Task: estimate the PBEsol+D3 result for HgBrI in P-4m2.
Answer: theoretical smallest direct gap 0.862 eV
As measured, HgBrI (alloy, Cmc21) has a band gap of 2.7 eV (approximate absorption edge from UV-vis diffuse reflectance).

Task: estimate the AM05 result for Mg4GeSiO8 in F-43m.
Answer: theoretical smallest direct gap 3.966 eV

Task: estimate the HSE06@PBE result for the tantalum niobium oxide TaNbO5 in Pmc2_1 (-4.5% uniaxial strain along [100]).
Answer: theoretical smallest direct gap 3.814 eV

Task: estimate the DFT-PBEsol result for Sn2ScTaO6 in P4/mmm.
Answer: theoretical smallest direct gap 1.561 eV

Q: What does HSEsol give for La2Lu2N3F3 in Pm?
A: The theoretical smallest direct gap is 3.030 eV.

Task: estimate the DFT-HSE06 result for TiZrSrBaO6 in Pmm2 (-1.5% uniaxial strain along [001]).
Answer: theoretical smallest direct gap 3.986 eV

Task: estimate the DFT-HSE06 result for the indium scandium aluminum nitride InScAlN3 in P2_1 (on the lattice of InGaAlN3).
Answer: theoretical smallest direct gap 4.460 eV

Task: estimate the mBJ result for Al8In2P5Sb5 in Cm (+4.5% uniaxial strain along [010]).
Answer: theoretical smallest direct gap 1.196 eV

Q: What does HSE06@PBE give for Ta2O5 in Pbam?
A: The theoretical smallest direct gap is 4.830 eV.
As measured, Ta2O5 (Amm2) has a band gap of 4.0 eV (powder, diffuse reflectance).

Task: estimate the DFT-PBEsol result for the barium titanium lead oxide Ba2TiPbO6 in P4/mmm (remark: doubtful: the gap is so narrow that the bands may be crossed or inverted).
Answer: theoretical smallest direct gap 0.371 eV

Task: estimate the PBE0 result for ruthenium diselenide in Pnnm (-2.4% uniaxial strain along [010]).
Answer: theoretical smallest direct gap 2.646 eV

Q: What does r²SCAN+rVV10 give for Mo2SeTe3 in Imm2?
A: The theoretical smallest direct gap is 0.941 eV.